Simulation summary

trigonal ReMoSe4 (space group P-3m1, no. 164) was studied in PBE+D3(BJ), where its mean atomic volume equals 19 Å^3/atom.
Within GGA-PBE, tetragonal ScNi2Si3 (space group I4/mmm, no. 139) is found to have a mean atomic volume of 14 Å^3/atom.
rhombohedral Si7C3Ge4 (space group R3m, no. 160) (-2% biaxial strain in the (0001) plane) was studied in GGA-PBE, where its mean atomic volume equals 16 Å^3/atom.
Within PET-OMat-S (machine-learned potential), rhombohedral GeSi7C8 (space group R3m, no. 160) is found to have a mean atomic volume of 11 Å^3/atom.
Within optB88-vdW, rhombohedral Te3MoO12 (space group R-3, no. 148) is found to have a mean atomic volume of 13 Å^3/atom.
Within GGA-PBE, hexagonal CoCu (space group P-6m2, no. 187) is found to have a mean atomic volume of 11 Å^3/atom.
Within r²SCAN, CrZrO3 (space group Pnma) (remark: not the ground state) is found to have a mean atomic volume of 12 Å^3/atom.
Within GGA-PBE, SiO2 (space group Cc) (+1% uniaxial strain along [010]) is found to have a mean atomic volume of 16 Å^3/atom. Experiment gives unstrained SiO2 (Cc) a volume of 14.65 Å³/atom (diffraction).
monoclinic Zn4S3Se (space group Pm, no. 6) was studied in Stillinger-Weber (force field), where its mean atomic volume equals 21 Å^3/atom.